Calculated properties

Mn8 Se1 Te7 (space group P3m1, No. 156) by r2SCAN+rVV10 (remark: not the ground state) => volume per atom 31.1 Å³ per atom
O3 Y2 (space group Pbcn, No. 60) by DFT (r2SCAN) => volume per atom 14.1 Å³ per atom [lab value: O3 Y2 (Ia-3): volume = 14.87 Å³/atom (diffraction)]
Al2 Li1 (space group Fm-3m, No. 225) by DFT-PBEsol => volume per atom 17.5 Å³ per atom
Mg4 O5 Zn1 (space group R-3m, No. 166) by DFT-PBEsol => volume per atom 9.4 Å³ per atom
Nb1 Si2 Ti2 (space group P4/mbm, No. 127), +3% axial strain in the [110] direction by DFT (r2SCAN) => volume per atom 15.5 Å³ per atom
Ge1 Si2 Sn2 (space group R-3m, No. 166), +0.8% isotropic strain within the (0001) plane by PET-MAD-S 1.6 (machine-learned potential) => volume per atom 26.5 Å³ per atom
In1 Ni1 (space group P6_3/mmc, No. 194) by BEEF-vdW => volume per atom 18.5 Å³ per atom
Cu1 Hf3 Rh2 (space group P4/mmm, No. 123) by DFT-PBEsol => volume per atom 16.7 Å³ per atom
Au2 Ca1 Ga2 Sr1 (space group P-3m1, No. 164), +1.5% axial strain in the [1-100] direction by DFT-PBEsol => volume per atom 22.6 Å³ per atom
Ag3 Cu1 Se6 Si2 (space group P1, No. 1) by DFT-PBEsol => volume per atom 22.9 Å³ per atom
Au2 Cu1 Pd6 Zn3 (space group Cmmm, No. 65) by DFT (r2SCAN) => volume per atom 14.6 Å³ per atom
Ag1 Al2 Co4 Cu1 (space group Cmmm, No. 65), +3% isotropic strain within the (001) plane by DFT-PBEsol => volume per atom 12.3 Å³ per atom
Al1 O3 Si1 (space group P-31m, No. 162) by DFT (r2SCAN) => volume per atom 10.7 Å³ per atom
Fr2AsCl5 (space group I4mm) by DFT-PBEsol => volume per atom 35.4 Å³ per atom
Al2 B1 Ga1 P4 (space group P3m1, No. 156), +1% isotropic strain within the (0001) plane by optPBE-vdW => volume per atom 19.1 Å³ per atom
Cu3 Pt1 (space group Pm-3m, No. 221) by rev-vdW-DF2 => volume per atom 12.7 Å³ per atom
TiRuFeGe (space group F-43m), +3% uniaxial strain along [001] by WC => volume per atom 12.9 Å³ per atom
Ge7 Si4 Sn1 (space group P1, No. 1), +0.8% isotropic strain within the (001) plane by HISS+SOC => volume per atom 22.6 Å³ per atom
Mo1 Ta5 (space group Cmmm, No. 65) by PET-MAD-S 1.6 (machine-learned potential) => volume per atom 17.7 Å³ per atom
Mo1 S6 Ti1 V2 (space group R3, No. 146) by DFT (r2SCAN) => volume per atom 16.4 Å³ per atom
Co1 Ge1 N2 (space group P6_3/mmc, No. 194) by DFT (r2SCAN) => volume per atom 10.1 Å³ per atom
In2 Pt3 Zr2 (space group R-3m, No. 166) by DFT (r2SCAN) => volume per atom 20.1 Å³ per atom
LiCdBiF6 (space group P3) by SCAN+rVV10 => volume per atom 11.6 Å³ per atom
Ag1 Cu1 Sn2 (space group P4/mmm, No. 123) by hybrid DFT (HSE06) => volume per atom 20.4 Å³ per atom
Au1 Cu1 La2 Sn2 Zn4 (space group Amm2, No. 38) by DFT (r2SCAN) => volume per atom 21.3 Å³ per atom
Ag2 S4 W1 (space group I-42m, No. 121) by rVV10 => volume per atom 24.7 Å³ per atom
Ba1 Ir2 Ni1 (space group R-3m, No. 166) by HSE12s+SOC => volume per atom 22.9 Å³ per atom
C4 Ca1 Fe4 La3 (space group I4mm, No. 107) by BEEF-vdW => volume per atom 16.9 Å³ per atom
HfZrGe2O8 (space group Cm), at 10 GPa by optB88-vdW => volume per atom 11.9 Å³ per atom
AuAlSeTe (space group I212121) by PET-MAD-S 1.6 (machine-learned potential) => volume per atom 27.3 Å³ per atom
Ba2InSi3 (space group Cm) by hybrid DFT (HSE06) => volume per atom 28.2 Å³ per atom
Al2 Mo3 Ta1 Ti4 (space group P4mm, No. 99) by DFT (r2SCAN) => volume per atom 16.2 Å³ per atom